First-principles data

We ran HSE06 on CaAsSe$_{3}$ (P1) and found that its calculated width of the largest electronic gap close to E$_{F}$ is 1.894 eV and its calculated energy of the lowest unoccupied state relative to the highest occupied state is 1.894 eV.
We ran optPBE-vdW on Mg4CdZnSe6 (P2/m) and found that its calculated width of the largest electronic gap close to E$_{F}$ is 0.664 eV and its calculated energy of the lowest unoccupied state relative to the highest occupied state is 0.664 eV.
In experiments on undoped ScCuO2 (phase not stated), the optical gap is 3.3 eV. When Mo substituting for Sc in 2H-ScCuO2 (P63/mmc) (1 in 8) is calculated with HSE06, the calculated width of the largest electronic gap close to E$_{F}$ is 2.736 eV, the calculated energy of the lowest unoccupied state relative to the highest occupied state is 2.736 eV, the net spin magnetic moment per cell is 3 μ_B and the largest local magnetic moment (spin contribution) is 1.977 μ_B.
We ran r2SCAN on In substituting for B in Ga2AlBN4 (P-42m) (1 in 4) and found that its calculated width of the largest electronic gap close to E$_{F}$ is 2.872 eV and its calculated energy of the lowest unoccupied state relative to the highest occupied state is 2.872 eV.
We ran r2SCAN+rVV10 on Pb$_{4}$SeTe$_{3}$ (Pmmm) and found that its calculated width of the largest electronic gap close to E$_{F}$ is 0.641 eV and its calculated energy of the lowest unoccupied state relative to the highest occupied state is 0.641 eV.
When trirutile Ta$_{2}$VO$_{6}$ is calculated with HISS (remark: not the ground state; doubtful), the calculated width of the largest electronic gap close to E$_{F}$ is 2.391 eV.
Experimentally, ZnS0.4Se0.6 (alloy, F-43m) has a band gap of 2.83 eV (film, optical transmittance). When As$_{Se}$ (site 2 of 3) in Zn$_{5}$S$_{2}$Se$_{3}$ (Cm) (site fraction 1/9) is calculated with r2SCAN, the calculated width of the largest electronic gap close to E$_{F}$ is 1.631 eV and the calculated energy of the lowest unoccupied state relative to the highest occupied state is 0.000 eV.
When P substituting for Al in delafossite CuAlO2 (R-3m) (1 in 16) is calculated with r2SCAN+rVV10, the calculated width of the largest electronic gap close to E$_{F}$ is 1.727 eV and the calculated energy of the lowest unoccupied state relative to the highest occupied state is 1.727 eV.
When Sc$_{4}$In$_{2}$AlN$_{7}$ (Imm2) is calculated with HSE06, the calculated width of the largest electronic gap close to E$_{F}$ is 2.410 eV and the calculated energy of the lowest unoccupied state relative to the highest occupied state is 2.410 eV.
We ran r2SCAN+D3(BJ) on O$_{i}$[0] in Bi$_{4}$V$_{2}$O$_{11}$ (P-1) (supercell of 34 atoms) and found that its calculated width of the largest electronic gap close to E$_{F}$ is 2.440 eV and its calculated energy of the lowest unoccupied state relative to the highest occupied state is 2.440 eV.
We ran HSE06 on Br substituting for I in a sheet of CaTlTeI (1 in 9) and found that its calculated width of the largest electronic gap close to E$_{F}$ is 3.008 eV and its calculated energy of the lowest unoccupied state relative to the highest occupied state is 3.008 eV.
We ran HSE06 on V$_{Cd}$[0] (site 2 of 3) in Cd$_{7}$HgS$_{2}$Se$_{6}$ (P3m1) (supercell of 32 atoms) (remark: doubtful: the moment doesn't fit the electron count, so bands are partly filled on this k-mesh) and found that its calculated width of the largest electronic gap close to E$_{F}$ is 1.169 eV, its calculated energy of the lowest unoccupied state relative to the highest occupied state is 0.000 eV, its net spin magnetic moment per cell is 1 μ_B and its largest local magnetic moment (spin contribution) is 0.249 μ_B.